First-principles data

Sb3Se2 (R-3m)
functional: LDA
density of states within about 0.2 eV of the Fermi level: 0.623 states/eV per atom

tetragonal Li<sub>3</sub>PSe<sub>4</sub> (I-42m)
functional: PBEsol
lowest optical phonon at the zone centre (negative if imaginary): 42.17 cm⁻¹

magnetite (Fe<sub>3</sub>O<sub>4</sub>) (Fd-3m), under 15 GPa pressure
functional: CHGNet 0.3.0 (machine-learned potential)
volume: 10.2 Å³/atom
measured: Fe3O4 (Fd-3m) at ambient pressure: volume = 10.57 Å³/atom (diffraction)

FeNi3 (I4/mmm)
functional: r2SCAN
lattice constant a: 3.515 Å
lattice constant c: 7.018 Å
density: 8.883 g/cm³
mean distance to the nearest neighbour: 2.483 Å
mean distance from Fe to its 12 nearest neighbours: 2.484 Å

tetragonal AlZnMgCuS<sub>4</sub> (I-4)
functional: PBEsol
theoretical band gap: 1.92 eV

monoclinic CdAg<sub>2</sub>GeSeTe<sub>3</sub> (Cm), [100] axis strained uniaxially by +1%
functional: SG4
lowest optical phonon at the zone centre (negative if imaginary): 23.41 cm⁻¹

cubic KRbS (F-43m)
functional: PBEsol
Poisson's ratio (Hill average): 0.306
longitudinal speed of sound in a polycrystal: 3.508 km/s
transverse speed of sound in a polycrystal: 1.854 km/s
elastic Debye temperature: 188.2 K

tetragonal Ga<sub>4</sub>As<sub>2</sub>BiP (I-4), +1.6% equibiaxial strain in (110)
functional: vdW-DF2
lowest optical phonon at the zone centre (negative if imaginary): 54.50 cm⁻¹

monoclinic AuAg<sub>2</sub>RbS<sub>2</sub> (C2/m), +0.8% equibiaxial strain in (010)
functional: HSE06
theoretical band gap: 2.57 eV

tetragonal Zn<sub>2</sub>AuMgSe<sub>4</sub> (I-42m)
functional: PBEsol
density of states within about 0.2 eV of the Fermi level: 0.582 states/eV per atom

trigonal Ga<sub>2</sub>Ni<sub>2</sub>MgLa (P-3m1)
functional: AM05
volume: 17.6 Å³/atom

Mg2MoWSe8 (C2)
functional: SCAN+rVV10
energy of formation: -0.50 eV/atom